We ran GGA-PBE on KTP-type TlTiO(PO<sub>4</sub>) and found that its electronic part of the relative permittivity (ε<sub>el</sub>) is 4.43.
We ran r²SCAN on rock-salt LiH and found that its electronic part of the relative permittivity (ε<sub>el</sub>) is 3.89. In experiments on it, the electronic permittivity is 3.6 (table mostly at 300 K).
We ran BLYP on gahnite (ZnAl<sub>2</sub>O<sub>4</sub>) and found that its electronic part of the relative permittivity (ε<sub>el</sub>) is 3.42.
When LiI in Fm-3m is calculated with GGA-PBE, the electronic part of the relative permittivity (ε<sub>el</sub>) is 4.12. When LiI (Fm-3m) is measured, the electronic permittivity is 3.8.
We ran r2SCAN+D3 on BaTm2ZnO5 in Pnma and found that its electronic part of the relative permittivity (ε<sub>el</sub>) is 4.18.
We ran r²SCAN on (NH<sub>4</sub>)<sub>6</sub>Sb<sub>4</sub>(SO<sub>4</sub>)<sub>3</sub>F<sub>12</sub> in P3, trigonal (r2SCAN+rVV10 optimized structure) and found that its electronic part of the relative permittivity (ε<sub>el</sub>) is 2.57.
When fluorite CdF<sub>2</sub> is calculated with HSE06+D3, the electronic part of the relative permittivity (ε<sub>el</sub>) is 2.51. When it is measured, the electronic permittivity is 2.4 (fluorite, 80 K).
When CaCuP2O7 in P21/c (on the r2SCAN structure) is calculated with HSE (remark: on the structure from r²SCAN), the electronic part of the relative permittivity (ε<sub>el</sub>) is 2.83.
When ZnTe (r2SCAN+rVV10 optimized structure) is calculated with r2SCAN+rVV10 with independent particles and G0W0's gap, the electronic part of the relative permittivity (ε<sub>el</sub>) is 7.08. In experiments on ZnTe (F-43m), the electronic permittivity is 7.3 (cubic, 300 K).
When LiZnPO4 in Cc is calculated with B3LYP, the electronic part of the relative permittivity (ε<sub>el</sub>) is 2.47.
When Sr(N<sub>3</sub>)<sub>2</sub> in Fddd, orthorhombic is calculated with GGA-PBEsol, the electronic part of the relative permittivity (ε<sub>el</sub>) is 3.04.
When scheelite-type CaMoO<sub>4</sub> in I4<sub>1</sub>/a, tetragonal is calculated with GGA-PBEsol, the electronic part of the relative permittivity (ε<sub>el</sub>) is 4.08.
When Y<sub>3</sub>Fe<sub>5</sub>O<sub>12</sub> garnet is calculated with HSE06+D3, the electronic part of the relative permittivity (ε<sub>el</sub>) is 4.62. Experimentally, Y3Fe5O12 (Ia-3d) has an electronic permittivity of 4.84 (garnet).
We ran r2SCAN+U with independent particles and r2SCAN+U's gap on LiFePO4 in Pnma (on the r2SCAN+U structure) and found that its electronic part of the relative permittivity (ε<sub>el</sub>) is 3.02.
We ran r2SCANh on BiNbO<sub>4</sub> in Pnna, orthorhombic and found that its electronic part of the relative permittivity (ε<sub>el</sub>) is 5.21.
We ran GGA-PBEsol on B3 BeTe and found that its electronic part of the relative permittivity (ε<sub>el</sub>) is 7.53. In the lab, it shows an electronic permittivity of 7 (zinc blende, 298 K, infrared reflection).
We ran r²SCAN on BaSO4 in Pnma (on the r2SCAN+rVV10 structure) and found that its electronic part of the relative permittivity (ε<sub>el</sub>) is 2.76.
When Ba<sub>2</sub>ZnWO<sub>6</sub> in Fm-3m, cubic is calculated with revPBE+D3, the electronic part of the relative permittivity (ε<sub>el</sub>) is 4.89.
When chalcopyrite CdSiAs<sub>2</sub> is calculated with GGA-PBE, the electronic part of the relative permittivity (ε<sub>el</sub>) is 14.3. Experimentally, CdSiAs2 (I-42d) has an electronic permittivity of 11.6 (in the basal plane).
We ran PBE0 on perovskite BaZrS<sub>3</sub> and found that its electronic part of the relative permittivity (ε<sub>el</sub>) is 7.38.
When α-KNO<sub>3</sub> is calculated with r²SCAN, the electronic part of the relative permittivity (ε<sub>el</sub>) is 2.08.
We ran BLYP on sapphire (Al<sub>2</sub>O<sub>3</sub>) and found that its electronic part of the relative permittivity (ε<sub>el</sub>) is 3.20. Measurements on it find an electronic permittivity of 3.1 (single crystal, 300 K).
We ran r2SCANh on hexagonal CdSe and found that its electronic part of the relative permittivity (ε<sub>el</sub>) is 5.98. Experimentally, CdSe (P63mc) has an electronic permittivity of 6.4.
When Ba<sub>3</sub>NiSb<sub>2</sub>O<sub>9</sub> in P6<sub>3</sub>mc, hexagonal (r2SCAN+rVV10 optimized structure) is calculated with PBEsol+U (remark: on the structure from r²SCAN+rVV10), the electronic part of the relative permittivity (ε<sub>el</sub>) is 4.77.
We ran HSEsol on Sr<sub>2</sub>CuO<sub>2</sub>Cl<sub>2</sub> in I4/mmm, tetragonal and found that its electronic part of the relative permittivity (ε<sub>el</sub>) is 3.86. In experiments on it, the electronic permittivity is 3.8 (quoted experimental value).
We ran GGA-PBEsol on fluorite CaF<sub>2</sub> (geometry optimized with r2SCAN) (remark: on the structure from r²SCAN) and found that its electronic part of the relative permittivity (ε<sub>el</sub>) is 2.32. Measurements on CaF2 (Fm-3m) find an electronic permittivity of 2.04.
We ran GGA-PBE on 2H-SnS<sub>2</sub> and found that its electronic part of the relative permittivity (ε<sub>el</sub>) is 5.85. Experimentally, SnS2 (P-3m1) has an electronic permittivity of 7.6 (in the basal plane, infrared reflectivity).
When kyawthuite (BiSbO<sub>4</sub>) is calculated with PBE+D3, the electronic part of the relative permittivity (ε<sub>el</sub>) is 5.62.
When aragonite (CaCO<sub>3</sub>) is calculated with HSE, the electronic part of the relative permittivity (ε<sub>el</sub>) is 2.64. As measured, CaCO3 (calcite, R-3c) has an electronic permittivity of 2.683 (in the basal plane, extrapolated from visible refractive index, refractive index dispersion).
When cubic KCoF<sub>3</sub> is calculated with PBE+D3, the electronic part of the relative permittivity (ε<sub>el</sub>) is 3.05. Measurements on it find an electronic permittivity of 2.18 (infrared reflectivity fit).
When monoclinic ZnWO<sub>4</sub> is calculated with HSEsol, the electronic part of the relative permittivity (ε<sub>el</sub>) is 4.55.
When B<sub>4</sub>C in Cm, monoclinic is calculated with r²SCAN, the electronic part of the relative permittivity (ε<sub>el</sub>) is 6.77.